First-principles data

PBEsol+D3(BJ) run on β-HgS (110) [F-43m], 4.2 Å thin film finished: valence band maximum below the vacuum level = 5.59 eV [measured: HgS (phase not stated): ionisation energy = 5.9 eV (photoelectric threshold)]
DFT-PBE run on ordered TiGa0.25Al0.75 [Pmmm] finished: DOS within ~0.4 eV of EF = 0.860 states/eV per atom
PET-OMat-S (machine-learned potential) run on Cs2TiCl3Br3 [R3m] finished: formation energy from the elements = -1.86 eV/atom
DFT-PBEsol run on Ca3AsBr3 [Pm-3m] finished: V/N = 28.7 Å³ per atom
SevenNet-l3i5 (machine-learned potential) run on InPN2O [Cm] finished: Debye temperature from elastic constants = 399.5 K
DFT-PBE run on GaPb2Sn2 (100) [P2/c], 6.1 Å thin film (remark: doubtful: it includes the strain energy of another functional's geometry) finished: surface energy per unit area = 0.30 J/m^2
DFT-PBE run on stishovite (SiO2), neutral vacancy on the O sublattice, -3.6% biaxial strain in the (001) plane, 24-atom supercell finished: theoretical widest DOS gap near the Fermi level EF = 3.553 eV, theoretical highest occupied to lowest unoccupied eigenvalue gap = 3.553 eV [measured: undoped SiO2 (P42/mnm): optical gap = 8.75 eV (single crystal, 290 K, optical absorption threshold)]
DFT-PBE run on LuSi2 [P6/mmm] finished: formation energy from the elements = -0.41 eV/atom